DFT results

[PET-OMAD-S (machine-learned potential)] Ge3Si2C (P3m1): volume = 18 Å³/atom
[r2SCAN] Mg5Zr4 (I4/mmm): volume = 23 Å³/atom
[r2SCAN] NaAlSiO4 (C2): volume = 13 Å³/atom [experimental value: NaAlSiO4 (P32): volume = 13.44 Å³/atom (300 K, diffraction)]
[PBEsol] Co3PtAl2 (Cm): volume = 12 Å³/atom
[r2SCAN] Cd2Pb2SnSe5 (I4/mmm), pressure: 4 GPa: volume = 25 Å³/atom
[r2SCAN] KAlSe2 (I-42d), at 8 GPa: volume = 23 Å³/atom
[PBEsol] La4As2SSe2 (C2/m), +1% uniaxial strain along [010]: volume = 27 Å³/atom
[PBEsol] ScInAlN3 (P3m1): volume = 13 Å³/atom
[HSE06] MgLaIrGe2 (I-4m2): volume = 20 Å³/atom
[MACE-MPA-0 (machine-learned potential)] SrPbTeO6 (P312): volume = 16 Å³/atom
[PBEsol] Hg4STe3 (P-43m), +1.5% isotropic strain within the (001) plane: volume = 32 Å³/atom
[PBEsol] In4AlN2As3 (Cm): volume = 22 Å³/atom
[N12] MnGe3Te4 (R-3m): volume = 24 Å³/atom
[PET-OMat-S (machine-learned potential)] Rh6CuNiAl4 (I4/mmm): volume = 13 Å³/atom
[PET-MAD-S 1.6 (machine-learned potential)] SrGeF (R-3m): volume = 21 Å³/atom
[PET-OMAD-S (machine-learned potential)] B19 VPt (Pmma), pressure: 2.5 GPa: volume = 14 Å³/atom [experimental value: VPt (P4/mmm) at ambient pressure: volume = 14.08 Å³/atom (diffraction)]